Calculated properties

crystal, space group, system, theory, remark, result, experimental value
Cd2Zn2PbGeO8, Pmm2, +3% shear strain between [100] and [010], PBE+D3, doubtful: the gap is so narrow that the bands may be crossed or inverted, calculated lowest direct bandgap 0.072 eV, -
alpha-dirhodium trioxide, -, -, r2SCAN+D3(BJ), -, atomic volume 10.5 Å³/atom, -
MgSb2, "Amm2, No. 38", -, PET-OMat-S (machine-learned potential), -, atomic volume 27.2 Å³/atom, -
WVSi, "I4mm, No. 107", -, PBE, -, formation energy per atom -0.21 eV per atom, -
Sr3Ru2S7, C2/m, at 1 GPa, rev-vdW-DF2, doubtful, average DOS within approximately ±0.4 eV of the Fermi level 0.502 states/eV per atom, -
SnGeSe4, P2/m, +3% biaxial strain in the (100) plane, r2SCAN+SOC, -, average DOS within approximately ±0.2 eV of the Fermi level 0.160 states/eV per atom, -
TiTaNb2Co4, "Amm2, No. 38", -0.8% uniaxial strain parallel to [001], PBEsol, -, average DOS within approximately ±0.2 eV of the Fermi level 0.916 states/eV per atom; energy relative to the unstrained structure 0.456 meV/atom; axial stress under uniaxial loading (tensile positive) -1.342 GPa, -
ordered AlP0.5As0.5, "P3m1, No. 156", +1.5% (0001) biaxial strain, PBEsol, -, atomic volume 22.1 Å³/atom, -
Al5BN3Sb3, "Cm, No. 8", pressurized to 3 GPa, r2SCAN, -, density ρ 4.799 g/cm3; ⟨dNN⟩ 2.057 Å; average distance from the Sb site to its 4 nearest neighbors 2.778 Å, -
BaCaHf2O6, Fm-3m, on the lattice of BaCaTi2O6, r2SCAN, -, calculated band gap 4.34 eV, -
MgSn5O6, Cm, -, PBE0@PBE, -, calculated lowest direct bandgap 2.515 eV, -
Ta3CP2, "R32, No. 155", -, PBE, -, average DOS within approximately ±0.2 eV of the Fermi level 0.667 states/eV per atom; VRH shear modulus G 104.0 GPa; polycrystalline Young's modulus (Hill) 270.1 GPa; single-crystal elastic constant C11 315.9 GPa; single-crystal elastic constant C12 164.0 GPa; single-crystal elastic constant C13 158.5 GPa, -
Sn2PbSi, "R3m, No. 160", -, PBE, -, ΘD (elastic) 191.8 K, -
ZnTiIr2, "Fm-3m, No. 225", -2.4% (111) biaxial strain, PET-OMAD-S (machine-learned potential), without LO-TO splitting, maximum zone-center phonon frequency (no LO-TO splitting) 274 cm^-1, -
InZrCN, "P4/mmm, No. 123", -, AM05, -, atomic volume 12.8 Å³/atom, -
Pb3CdS4, "Pmmm, No. 47", +1% (001) biaxial strain, r2SCAN, -, unit-cell parameter a 4.152 Å; lattice parameter b 5.948 Å; unit-cell edge length c 8.225 Å; density ρ 7.049 g/cm3; ⟨dNN⟩ 2.871 Å; d_min(Cd–first shell) 2.792 Å, -
Ga2AlN3, P3m1, +1.6% biaxial strain in the (10-10) plane, HSE06@PBE, -, calculated lowest direct bandgap 3.386 eV, "Ga2AlN3 (alloy, P63mc): band gap 4.09 eV (film, photoluminescence peak)"
ordered InP0.2As0.8, "I-4, No. 82", -, GFN1-xTB (tight binding), -, lowest zone-centre optic mode frequency (negative when imaginary) 39.95 cm^-1, -
NaNbS2, "P63/mmc, No. 194", -3% (10-10) biaxial strain, PET-OMAD-S (machine-learned potential), -, lowest zone-centre optic mode frequency (negative when imaginary) 58.58 cm^-1, -
Al3As2Sb, "Cm, No. 8", +2% (001) biaxial strain, LDA, -, CBM effective mass 0.35 mₑ, -
Pb3SeTe2, P-3m1, -, PET-OMAD-S (machine-learned potential), -, atomic volume 31.7 Å³/atom, -
TiNb2N3, "I4/mmm, No. 139", -2% uniaxial strain parallel to [110], PET-OMat-S (machine-learned potential), -, energy relative to the unstrained structure 7.708 meV/atom; axial stress under uniaxial loading (tensile positive) -12.13 GPa, -
Mo2S3Se, P3m1, -, PBE+D3(BJ), -, lowest zone-centre optic mode frequency (negative when imaginary) 34.78 cm^-1, -
AgCu2Co2, "R3m, No. 160", -, EAM (force field), -, VRH shear modulus G 39.48 GPa; polycrystalline Young's modulus (Hill) 107.7 GPa; single-crystal elastic constant C11 196.9 GPa; single-crystal elastic constant C12 103.0 GPa; single-crystal elastic constant C13 89.00 GPa; single-crystal elastic constant C33 235.9 GPa, -
zinc monoselenide (ZnSe), "P63/mmc, No. 194", -, WC, doubtful: it includes the strain energy of another functional's geometry, energy relative to zinc blende 270.6 meV/atom, -
MoReTe4, Cm, -, PBE+D3(BJ), -, atomic volume 24.5 Å³/atom, -
WSSe, -, isolated sheet, PBEsol, doubtful, electron affinity (EA) 4.00 eV, -
SrVBi2, "I4/mmm, No. 139", -, SevenNet-0 (machine-learned potential), -, bulk modulus 42 GPa, -
TiW3N2, Imm2, -, PBEsol, -, formation energy per atom -0.62 eV per atom, -
ditantalum pentoxide (Ta2O5), "Cmmm, No. 65", -0.5% (100) biaxial strain, r2SCAN, -, unit-cell parameter a 3.858 Å; lattice parameter b 12.99 Å; unit-cell edge length c 3.845 Å; density ρ 7.614 g/cm3; ⟨dNN⟩ 1.933 Å; d_min(O–first shell) 1.899 Å, unstrained Ta2O5 (phase not stated): density 8.2 g/cm³ (printed as specific gravity)
L12 Pt3Ni, "Pm-3m, No. 221", -, PBE, -, unit-cell parameter a 3.878 Å; density ρ 18.33 g/cm3; ⟨dNN⟩ 2.742 Å; d_min(Ni–first shell) 2.742 Å; distance from nickel to the furthest atom in its first coordination sphere 2.742 Å, -
Y5Si3C, "P63/mcm, No. 193", +2.4% uniaxial strain parallel to [1-100], r2SCAN, "doubtful: the average over energy may be far from the value at the Fermi level itself, and can even change the other way", average DOS within approximately ±0.4 eV of the Fermi level 0.503 states/eV per atom, -